Compound & Symmetry & Case & measured & Theory & Remark & Result \\
\hline
KPbSb & P63mc & - & - & MGGAC & - & hole effective mass m$_h$* harmonically averaged over directions 0.384 m0 \\
CdMg$_2$S$_3$ & No. 9 & - & - & hybrid DFT (HSE06) & - & calculated band-gap energy 3.59 eV \\
FeRhF$_6$ & No. 148 & - & - & BLYP & - & conduction-band effective mass 1.49 m0 \\
Cs2Rb2BeAsP & R3m & - & - & hybrid DFT (HSE06) & - & ΔE$_f$ -0.42 eV per atom \\
A15 V$_3$Sn & No. 223 & +1% biaxial strain in the (001) plane & - & HSE12 & - & N(E) within ~0.2 eV of E$_F$ 0.589 states/eV per atom; strain energy E$_s$ 4.089 meV per atom; mean in-plane stress (negative in compression) 4.184 GPa \\
Ag3UO4 & I4/mmm & - & - & hybrid DFT (HSE06) & - & maximum spin magnetic moment on a single atom 0.821 μ_B \\
CdZnAlIn$_3$O$_8$ & No. 160 & - & - & DFT-PBEsol & - & conduction-band effective mass 0.20 m0 \\
BeCuAgGeS4 & I-4 & - & - & HISS+SOC & - & calculated E$_g$ (direct) 2.107 eV \\
CsZn4P3 & P4/mmm & +1.2% uniaxial strain along [001] & unstrained CsZn4P3 (P4/mmm): a = 4.085, c = 10.333 Å (200 K, diffraction) & DFT (r2SCAN) & - & a-axis length 4.050 Å; unit cell dimension c 10.55 Å; theoretical density 4.677 g/cm³; average nearest-neighbour interatomic distance 2.585 Å; shortest Zn–X distance (X in the first shell) 2.393 Å; largest Zn–ligand distance in the first coordination shell 2.570 Å \\
GaSb & R-3m & - & - & AM05 & - & N(E) within ~0.2 eV of E$_F$ 0.038 states/eV per atom \\
In$_6$NP$_4$As & No. 146 & +2% biaxial strain in the (0001) plane & - & DFT (r2SCAN) & doubtful: the gap is so narrow that the bands may be crossed or inverted & calculated band-gap energy 0.03 eV \\
B19 WIr & Pmma & +1.5% biaxial strain in the (100) plane & - & DFT (r2SCAN) & - & N(E) within ~0.2 eV of E$_F$ 0.627 states/eV per atom; mean Fermi speed 5.656 10⁵ m/s; strain energy E$_s$ 13.89 meV per atom; mean in-plane stress (negative in compression) 9.592 GPa \\
WRh$_3$ & No. 221 & - & WRh3 (P63/mmc): volume = 14.00 Å³/atom (diffraction) & vdW-DF3-opt2 & - & volume 14.1 Å³ per atom \\
InSbO$_4$ & No. 63 & on the lattice of InAsO4 & - & DFT-PBEsol & - & lowest optical phonon frequency at Γ (imaginary shown as negative) 85.20 cm⁻¹ \\
Hf$_2$GaC & No. 166 & - & - & MS-PBEl & - & volume 16.0 Å³ per atom \\
LaAuO$_2$ & No. 166 & - & - & HISS & - & calculated band-gap energy 4.09 eV \\
NaTaO3 & R-3 & - & NaTaO3 (perovskite, Pnma): band gap = 4.0 eV (powder, solid-state synthesis at 850 °C) & hybrid DFT (HSE06) & - & calculated E$_g$ (direct) 6.354 eV \\
BaMg$_2$Ge$_2$ & No. 139 & - & - & DFT (r2SCAN) & - & N(E) within ~0.2 eV of E$_F$ 0.231 states/eV per atom; Drude ħω_p (rms average over x, y and z) 1.893 eV; intraband plasma frequency ω$_p$ (E ∥ ab) 1.874 eV; ω$_p$ ∥ c 1.930 eV; orientationally averaged ρλ figure of merit 67.99 10⁻¹⁶ Ω m²; in-plane ρλ product 70.46 10⁻¹⁶ Ω m² \\
La$_2$PtAu & No. 160 & - & - & hybrid DFT (HSE06) & - & calculated band-gap energy 0.00 eV \\
KRbLaYTe4 & P2/m & - & - & hybrid DFT (HSE06) & - & volume 38.6 Å³ per atom \\
TiTaPtAl$_5$ & No. 25 & - & - & mBEEF & - & calculated band-gap energy 0.00 eV \\
AgCu$_2$Al & No. 187 & - & - & DFT (r2SCAN) & - & N(E) within ~0.2 eV of E$_F$ 0.204 states/eV per atom; mean Fermi speed 9.971 10⁵ m/s; polycrystalline shear modulus in the Voigt-Reuss-Hill approximation 51.11 GPa; isotropic Young's modulus in the Voigt–Reuss–Hill (VRH) scheme 135.2 GPa; single-crystal elastic constant C11 203.3 GPa; single-crystal elastic constant C12 96.89 GPa \\
ordered In$_{0.2}$Ga$_{0.2}$Al$_{0.6}$As & Imm2 & - & - & DFT (r2SCAN) & - & calculated band-gap energy 1.43 eV \\
BaCdO$_2$ & No. 152 & - & - & WC & - & calculated band-gap energy 1.68 eV \\
ScTa$_2$Ru$_3$ & No. 123 & - & - & hybrid DFT (HSE06) & - & N(E) within ~0.2 eV of E$_F$ 0.429 states/eV per atom \\
rock-salt ZrO & - & - & - & DFT (r2SCAN) & - & N(E) within ~0.4 eV of E$_F$ 0.460 states/eV per atom; Γ-point frequency of the computational cell's topmost phonon branch 403.4 cm⁻¹ \\
Y$_4$AsP$_2$Te & No. 65 & - & - & DFT (r2SCAN) & - & volume 24.9 Å³ per atom \\
CdZnO2 & P-4m2 & - & - & DFT (r2SCAN) & without LO-TO splitting & highest Γ-point phonon frequency 510 cm⁻¹ \\
LuTiAl$_6$ & No. 123 & - & - & DFT (r2SCAN) & - & theoretical density 4.777 g/cm³; average nearest-neighbour interatomic distance 2.822 Å; a-axis length 4.064 Å; unit cell dimension c 8.098 Å; average Lu-site bond length (12 nearest neighbors) 2.913 Å \\
MgRhCu$_2$ & No. 139 & - & - & hybrid DFT (HSE06) & without LO-TO splitting & highest Γ-point phonon frequency 288 cm⁻¹ \\
Ru$_4$CuPtAl$_6$ & No. 12 & - & - & hybrid DFT (HSE06) & - & calculated band-gap energy 0.00 eV \\
LiCuIn2Te3Se & Cm & - & - & DFT-PBEsol & - & volume 29.2 Å³ per atom \\